AuGaO2 [R-3m] by r2SCAN-L => mean atomic volume 12.3 A^3/atom
CsCl-type iron monosilicide, 3 GPa by PET-OMAD-S (machine-learned potential) => mean atomic volume 10.1 A^3/atom
Mg2AsPSe6 [R3] by DFT-LDA => mean atomic volume 22.9 A^3/atom
LuTlTe2 [R-3m] by optB88-vdW => mean atomic volume 34.3 A^3/atom
HfW2Si6 [C222] by vdW-DF-C09 => mean atomic volume 14.3 A^3/atom
Mg3Pt2Au [P4/mmm], -1.5% biaxial strain parallel to (110) by r2SCAN-L => mean atomic volume 16.0 A^3/atom
InAl5As3Bi3 [P3m1] by rev-vdW-DF2 => mean atomic volume 28.9 A^3/atom
Rh3Co [Pm-3m] by HISS (remark: doubtful) => mean atomic volume 14.0 A^3/atom
Hg2Zn3S4Se [Imm2] by r2SCAN+rVV10 => mean atomic volume 22.3 A^3/atom
Na7SbO6 [R3] by MACE-MPA-0 (machine-learned potential) => mean atomic volume 13.6 A^3/atom
CdZn3GeO6 [R3m] by vdW-DF2 => mean atomic volume 13.2 A^3/atom
LaScGa2 [Cmmm] by HSE06 hybrid DFT => mean atomic volume 22.6 A^3/atom
BaMgNa2V2O8 [P-3] by HSE06 hybrid DFT => mean atomic volume 13.4 A^3/atom
CsCl-type potassium hydride, +2.4% biaxial strain parallel to (001) by PBE0 => mean atomic volume 20.5 A^3/atom; vs experimental value: unstrained KH (Fm-3m): volume = 23.15 Å³/atom (diffraction)
Co4Ni [Immm], +2.4% biaxial strain parallel to (100) by PET-OMat-S (machine-learned potential) => mean atomic volume 11.2 A^3/atom
rock-salt ZrN [Fm-3m], -3% biaxial strain in the (111) plane by r2SCAN+D3(BJ) => mean atomic volume 11.5 A^3/atom; vs experimental value: unstrained ZrN (Fm-3m): volume = 11.99 Å³/atom (diffraction)
Mg2Zn3S2Se3 [R3m] by PET-OMAD-S (machine-learned potential) => mean atomic volume 22.4 A^3/atom
Ba2Sc2O5 [P4/mmm] by r2SCAN meta-GGA => mean atomic volume 15.7 A^3/atom
TaMoB2 [Amm2] by HSE03 => mean atomic volume 10.7 A^3/atom
Ag2CdSiS2Te2 [Fmm2] by GGA-PBEsol => mean atomic volume 25.8 A^3/atom
SnPtTe4 [P2/m] by DFT-LDA => mean atomic volume 26.7 A^3/atom
ordered Mg0.5Cd0.5Te [P-4m2] by GGA-PBEsol => mean atomic volume 33.8 A^3/atom
ordered In0.8Ga0.2P0.2Sb0.8 [R3m] by GGA-PBEsol => mean atomic volume 31.5 A^3/atom
alpha-TiPt, -2% biaxial strain parallel to (001) by r2SCAN meta-GGA => mean atomic volume 15.0 A^3/atom; vs experimental value: unstrained TiPt (Pm-3m): volume = 16.26 Å³/atom (diffraction)
Sc2S2Te [Immm], +1.5% biaxial strain parallel to (100) by r2SCAN meta-GGA => mean atomic volume 25.7 A^3/atom
MgSnSi2Sb4 [I-4] by DFT-LDA (remark: doubtful: it relaxed to a cell whose proportions differ from the given one's by over 8%) => mean atomic volume 29.5 A^3/atom
Hf2TiTe6 [P-3m1] by rVV10 => mean atomic volume 30.2 A^3/atom
GeSi2 [I41/amd], 0.5 GPa by Tersoff (force field) => mean atomic volume 20.7 A^3/atom
BiSbS2O6F2 [Pm] by GGA-PBEsol => mean atomic volume 17.2 A^3/atom
Ba6SnS8 [Fm-3m] by TM => mean atomic volume 33.0 A^3/atom
Cu2NiSiO4 [P2/m] by HSE06 hybrid DFT => mean atomic volume 10.1 A^3/atom
KRhTe2 [C2/m] by HSE06 hybrid DFT => mean atomic volume 28.0 A^3/atom